Computed values

compound & space group & system & theory & remark & result & experimental value \\
\hline
Zn2BiSbN4 & I-4m2 & - & DFT (PBEsol) & - & density 8.822 g/cm³; mean NN distance 2.255 Å; lattice parameter along the a axis 4.577 Å; c lattice constant 9.300 Å; average distance between Zn and its 6 nearest neighbours 2.297 Å & - \\
La₃FeO₆ & R3, #146 & Bi dopant on a La site (site 1 of 3), 1 in 12 & DFT (PBEsol) & - & total spin moment per cell 20 Bohr magnetons; largest local spin magnetic moment μ_spin 3.963 Bohr magnetons & - \\
ZrSnS2Se2 & - & sheet & DFT (PBE) & doubtful & vacuum work function 5.80 eV & - \\
B1 MgO & - & (110)-oriented surface, 14.9 Å film & DFT (PBEsol) & - & computed electronic band gap 2.20 eV & bulk MgO (Fm-3m): band gap = 7.8 eV \\
LiCrO₂ & C2/m, #12 & neutral O vacancy, 32-atom cell, from the pure elements & r2SCAN meta-GGA & doubtful: it includes the strain energy of another functional's geometry & formation energy E_f 5.38 eV & - \\
alpha-quartz SiO₂ & - & - & DFT (PBE) & - & formation enthalpy -2.78 eV per atom & formation enthalpy = -910.9 kJ/mol (low quartz (α-quartz), 298 K) \\
Ti3Nb2CN4 & Cm & - & r2SCAN meta-GGA & - & formation enthalpy -1.51 eV per atom & - \\
Cd₂SnSSe₂ & P3m1, #156 & Ga dopant on a Cd site (next to 6 Se), 25% Ga & DFT (PBEsol) & - & electronic density of states near the Fermi level (within about 0.4 eV) 0.201 states/eV per atom & - \\
ordered MgZnSi₀.₅Ge₀.₅S₄ & C2/m, #12 & - & r2SCAN meta-GGA & - & lattice parameter along the a axis 12.54 Å; length of lattice vector b 7.249 Å; c lattice constant 7.227 Å & - \\
ordered W₀.₂₅Mo₀.₇₅Se₂ & P-6m2, #187 & neutral Se interstitial, 36-atom cell, from the pure elements & r2SCAN+D3(BJ) & - & formation energy E_f 2.22 eV & - \\
TiCu & P-6m2, #187 & (11-20)-oriented surface, 5.3 Å film & EAM (force field) & - & γ_surf 1.67 J/m² & - \\
ordered CsCl₀.₂Br₀.₈ & I4/m, #87 & - & PET-OMAD-S (machine-learned potential) & - & G_Hill 5.63 GPa; VRH Young's modulus 14.75 GPa; elastic tensor component C11 26.17 GPa; elastic tensor component C12 8.04 GPa; elastic tensor component C13 4.57 GPa; elastic tensor component C33 29.61 GPa & - \\
Y2InGaAl2N6 & P1 & neutral In-on-Y antisite (site 1 of 2), 36-atom cell, from the pure elements & PET-OMat-S (machine-learned potential) & - & formation energy E_f 3.07 eV & - \\
CdHgTe2 & R3m & Sb substituting for Te (next to 3 Cd and 1 Hg), 1 in 14 & DFT-LDA & - & computed gap between the highest occupied and lowest unoccupied levels 0.000 eV & - \\
Sn₇PbS₂Se₂Te₄ & P1, #1 & - & MACE-MPA-0 (machine-learned potential) & - & V/N 30.1 Å³ per atom & - \\
In₂AlAs₂Sb & Imm2, #44 & (010)-oriented surface, 6.5 Å film & SevenNet-0+D3(BJ) (machine-learned potential) & - & γ_surf 0.63 J/m² & - \\